Simulation summary

- CaTiO3 (space group R-3), (10-11) surface plane, 17.4 Å thick film: HSE06 theoretical direct gap E_g,dir 5.038 eV; vs measured: bulk CaTiO3 (orthorhombic perovskite, Pnma): smallest direct gap = 3.5 eV (Gamma-Gamma, approximate)
- IrRhPd (space group P-3m1), (10-10) surface plane, 9.4 Å thick film: PBEsol surface energy per unit area 2.62 J m⁻²
- CaCu2O3 (space group Pmmn), Rh atom occupying a Cu lattice site, x_Rh = 12.5%: HSEsol+SOC density of states within about 0.4 eV of the Fermi energy 0.215 states/eV per atom
- V4AlC2P (space group P-6m2), (11-20) surface, 4.4 Å film: PBEsol WF 4.29 eV
- cubic perovskite BaZrO3, Na atom occupying a Zr lattice site, substitution level 1/8: HSE06 theoretical widest gap in the density of states around E_F 3.685 eV, theoretical HOMO-LUMO energy gap ΔE_HL 0.000 eV, largest on-site spin moment 0.408 μB; vs measured: undoped BaZrO3 (cubic perovskite, Pm-3m): band gap = 5.3 eV
- ordered Zr0.5Ti0.5Te2 (space group P2/m): LDA density of states within about 0.4 eV of the Fermi energy 0.485 states/eV per atom
- CN (space group Pnnm), Be atom occupying a N lattice site, x_Be = 12.5%: PBEsol+D3(BJ) theoretical widest gap in the density of states around E_F 2.249 eV, theoretical HOMO-LUMO energy gap ΔE_HL 0.000 eV
- MgCr5Te3Se5 (space group Cm): TPSS total magnetic moment per atom 1.14 Bohr magnetons per atom
- Sc4NbCo5 (space group P4/mmm), (110) surface plane, 8.7 Å thick film: HSE06 (remark: doubtful: it includes the strain energy of another functional's geometry) surface energy per unit area 1.92 J m⁻²
- K2Se5 (space group C2/m), (110) surface plane, 12.3 Å thick film: HSE12s electron affinity (EA) 1.88 eV
- SrCaAuAl (space group Amm2), (010) surface, 6.5 Å film: HSE06 WF 3.07 eV
- InCrGaF6 (space group C2), neutral interstitial Ga, 27-atom cell, chemical potentials of the pure elements: PBEsol formation energy E_f 1.03 eV
- ilmenite-type CaSnO3, Zr atom occupying a Ca lattice site, substitution level 1/8: r²SCAN theoretical widest gap in the density of states around E_F 2.310 eV, theoretical HOMO-LUMO energy gap ΔE_HL 1.623 eV; vs measured: undoped CaSnO3 (R-3): band gap = 4.4 eV (powder, optical absorption)
- KHO (space group P21/c), Na atom occupying a K lattice site, substitution level 1/24: PBEsol ΔE_sub 0.27 eV
- ScBiS2, (010) slab, approximately 7 Å in thickness, {11-20}-oriented in the parent hexagonal frame, lutetium in place of the outermost scandium: PBEsol average nearest-neighbor distance ⟨d_NN⟩ 2.575 Å, thickness d from the bottommost to the topmost atom 5.746 Å, nearest-neighbour separation between a substitutional atom and the host film 2.498 Å
- Ag5Cu4 (space group C2/m), Mg atom occupying an Ag lattice site (site 2 of 3), substitution level 1/20: PBEsol ΔE_sub -0.65 eV
- CuNiO2 (space group C2/m), (100) surface plane, 7.2 Å thick film: HSE06 (remark: doubtful) total magnetic moment per atom 0.25 Bohr magnetons per atom
- ZrRhAl2 (space group P4/mmm), Ga substituting for Al, 1 in 16: r²SCAN density of states within about 0.4 eV of the Fermi energy 0.536 states/eV per atom
- HfRh4Zn2Ga (space group P4/mmm), neutral Hf vacancy, 32-atom cell, from the pure elements: r²SCAN formation energy E_f 4.96 eV
- Ta6CN2 (space group P-3m1), neutral antisite C on the N sublattice, 36-atom cell, chemical potentials of the pure elements: r²SCAN formation energy E_f 0.34 eV
- ordered Cs0.8K0.2H (space group R-3m), (11-20) surface plane, 6.5 Å thick film: LDA VBM depth below vacuum 2.57 eV
- ordered Sb2S0.5Te2.5, As atom occupying a Te lattice site (site 3 of 3) in a sheet, substitution level 1/10: MACE-MPA-0 (machine-learned potential) ΔE_sub 0.70 eV
- Hg2Zn3S5 (space group Imm2), (100) surface, 7.8 Å film: HSE06 average nearest-neighbor distance ⟨d_NN⟩ 2.332 Å, height difference between the highest and lowest nuclei in the film 6.502 Å, smallest interatomic separation 2.274 Å
- MoAl4 (space group Cm), Bi atom occupying an Al lattice site (site 1 of 7), x_Bi = 4.17%: HSE06 density of states within about 0.4 eV of the Fermi energy 0.117 states/eV per atom
- CoSn4 (space group Ccce), (010) surface plane, 5.7 Å thick film: vdW-DF3-opt1 (remark: doubtful: it includes the strain energy of another functional's geometry) surface energy per unit area 0.64 J m⁻²
- Bi3PS3 (space group P21/m), neutral P monovacancy, 28-atom cell, chemical potentials of the pure elements: PET-OMat-S (machine-learned potential) formation energy E_f 0.98 eV
- Li2PbGeSe4 (space group I-42m): SevenNet-l3i5 (machine-learned potential) Hill shear modulus 9.05 GPa, E_VRH 24.41 GPa, elastic stiffness c11 61.87 GPa, elastic stiffness c12 26.87 GPa, elastic stiffness c13 27.88 GPa, elastic stiffness c33 22.17 GPa
- CaPt3B (space group P4mm), S atom occupying a B lattice site, substitution level 1/8: PBEsol density of states within about 0.4 eV of the Fermi energy 0.316 states/eV per atom
- Cu6MoO8 (space group Pm-3), N atom occupying an O lattice site, substitution level 1/16: PBEsol density of states within about 0.4 eV of the Fermi energy 0.541 states/eV per atom, spin polarization near the Fermi level -1.05 %, net μ_spin per cell 0.480 μB, largest on-site spin moment 0.152 μB
- Na5AuBr2Cl2 (space group C2/m): HSE06 density 3.548 g cm⁻³, average nearest-neighbor distance ⟨d_NN⟩ 2.887 Å, a-axis lattice constant 13.79 Å, cell length b 4.121 Å, c-axis lattice parameter 10.29 Å, conventional-cell β 119.8 degrees
- SrRuRhSi2 (space group I-4m2): PET-MAD-S 1.6 (machine-learned potential) V/N 18.2 Å3/atom
- scheelite-type BaWO4 (space group I41/a), Rb atom occupying a Ba lattice site, substitution level 1/4: r²SCAN ΔE_sub 5.95 eV